| compound | space group | system | theory | average volume per atom [Å3/atom] | expt. |
|---|---|---|---|---|---|
| Mg3Zn2S5 | I4/mmm | - | DFT-PBEsol | 16.8 | - |
| InGa4AlP6 | Cm | - | DFT-PBE | 22.1 | - |
| In4NP2As | R3m | - | DFT-PBE | 24.5 | - |
| CSi₁₁ | P3m1, #156 | - | DFT-PBEsol | 18.4 | - |
| Co₃Ni₂Si₁₀ | R3̄m, #166 | - | PET-OMat-S (machine-learned potential) | 12.9 | - |
| Cd₃STe₂ | Cm, #8 | P = 1 GPa | DFT-r2SCAN | 31.1 | - |
| ZnCdSn₄O₆ | Cm, #8 | - | DFT-PBEsol | 17.4 | - |
| HfNiGe₂ | Pmn2₁, #31 | -1.2% uniaxial deformation along [001] | SevenNet-0 (machine-learned potential) | 16.2 | - |
| W₃VSi₅ | Imm2, #44 | - | DFT-PBE | 13.9 | - |
| Zn2NCl | P3m1 | - | SevenNet-0+D3(BJ) (machine-learned potential) | 17.1 | - |
| CoNiCuSn | P2₁/m, #11 | -1.5% uniaxial deformation along [001] | DFT-PBE | 13.4 | - |
| ordered Hf₀.₂₅Ti₀.₇₅Si | Pm, #6 | +1.2% (001) biaxial strain | DFT-PBE | 15.7 | - |
| Li₄NbO₄ | I4/m, #87 | +1% uniaxial deformation along [100] | MACE-MPA-0 (machine-learned potential) | 11.0 | - |
| PdNi3 | Pmmm | - | PET-OMat-S (machine-learned potential) | 12.0 | - |
| beta-tridymite silicon dioxide | P6₃/mmc, #194 | +1.6% (101̄0) biaxial strain | non-SCC DFTB (tight binding) | 16.5 | unstrained SiO2 (P63/mmc): volume = 15.23 Å³/atom (diffraction) |
| SnGe₂Si₃N₈ | Pm, #6 | +2.4% (001) biaxial strain | MACE-MPA-0 (machine-learned potential) | 12.5 | - |